Calculations on Ru substituting for Co in TaCo2Al (Fm-3m) (1 in 16) with r2SCAN+rVV10 (remark: doubtful: it includes the strain energy of another functional's geometry) yield a substitution energy of -0.2 eV.
With HSE12s, we obtain for a thin film exposing the (10-10) face of Mg6MnGa2 (thickness ≈ 14 Å, indices referred to the ordered cell) (remark: not the ground state; doubtful) a work function of 3.9 eV.
With PBEsol, we obtain for MoRh2 (No. 62) an elastic Debye temperature of 494.4 K.
Calculations on a (010)-oriented WMo2Ge6 surface (No. 71) (d_slab = 12.3 Å) with r²SCAN yield a work function of 4.5 eV.
With r²SCAN, we obtain for neutral antisite palladium on the gold sublattice (site 2 of 2) in PdAu6Sn (No. 187) (relative to the pure elements, supercell of 24 atoms) a defect formation energy of -0.4 eV.
With PBEsol, we obtain for indium at the gallium position (site 1 of 2) in Ga3Al4As7 (No. 119) (1/6 substitution) a theoretical widest gap near the Fermi level of 1.027 eV and a theoretical gap between filled and empty levels of 1.027 eV.
Measurements on Rb (Im-3m) find a work function of 2.13 eV (approximate, photoelectric threshold). Calculations on the (001) surface plane of rubidium (Rb) (No. 139) (d_slab = 21.3 Å) with HISS yield a work function of 2.1 eV.
Calculations on Zn substituting for Li in LiVPO5 (Pnma) (1 in 4) with r²SCAN yield a lattice constant a of 7.183 Å, a lattice constant b of 6.409 Å, a lattice constant c of 7.279 Å, a mean distance from the doped site to its 6 nearest neighbours of 2.098 Å and a change in volume per atom of 0.696 %.
Calculations on neutral antisite antimony on the phosphorus sublattice (site 1 of 2) in In5P3Sb2 (No. 5) (supercell size: 30 atoms) with HSE06 yield a theoretical widest gap near the Fermi level of 0.802 eV and a theoretical gap between filled and empty levels of 0.802 eV.
Experiment gives Zn2TiO4 (P4322) a = 6.007, c = 8.415 Å (powder XRD). Calculations on ordered inverse spinel zinc orthotitanate with HSE06 yield a lattice constant a of 6.005 Å and a lattice constant c of 8.399 Å.
With PBEsol, we obtain for AgSeF5 (Cc) a lattice constant a of 8.277 Å, a lattice constant b of 6.615 Å and a lattice constant c of 8.600 Å.
With PBEsol, we obtain for a thin film exposing the (010) face of ScHfAu4 (~9 Å thick ({100} of the parent tetragonal lattice), outermost Au replaced by Ag) a work function of 3.9 eV.